First-principles data

With HSE06, we obtain for triclinic copper tungstate in No. 2 (remark: not the ground state; doubtful) a calculated widest band gap in the vicinity of the Fermi level of 2.919 eV. Experimentally, it has a band gap of 2.3 eV (triclinic, wolframite-related, 300 K, optical absorption). With r²SCAN, we obtain for CrNi$_3$S$_4$ in No. 215 an average DOS within approximately ±0.4 eV of the Fermi level of 0.584 states/eV per atom, a spin polarisation of the electronic states near the Fermi level of -43.75 % and a maximum spin magnetic moment on a single atom of 0.537 Bohr magnetons. With HSE06, we obtain for the (11-20) surface of CaIrGaAl in R3m (17.1 Å film) a calculated band gap of 0.0 eV. With OFR2, we obtain for a neutral lanthanum vacancy (V$_{\mathrm{La}}$) (5-fold site) in La$_3$NPBi in No. 11 (24-atom cell, from the pure elements) (remark: doubtful: it includes the strain energy of another functional's geometry) an energy of formation of 5.2 eV. With PBEsol, we obtain for the (0 0 1) TaRh surface in No. 10 (4.5 Å film) an average DOS within approximately ±0.2 eV of the Fermi level of 1.231 states/eV per atom. Calculations on an atomically thin sheet of InSiTeS$_2$ with HSEsol yield a hole effective mass m$_h$* harmonically averaged over directions of 0.646 m_e. With HSE06, we obtain for C substituting for N (site 4 of 4) in Mg2SnSiN4 in P21 (1 in 16) a lattice constant a of 5.645 Å, a b lattice parameter of 5.131 Å, a lattice constant c of 6.738 Å, a mean dopant–nearest-neighbour distance of 1.860 Å and a volumetric strain based on volume per atom of 1.126 %. With vdW-DF-cx, we obtain for Mg$_5$Rh$_6$Sn in No. 65 an average DOS within approximately ±0.4 eV of the Fermi level of 0.513 states/eV per atom.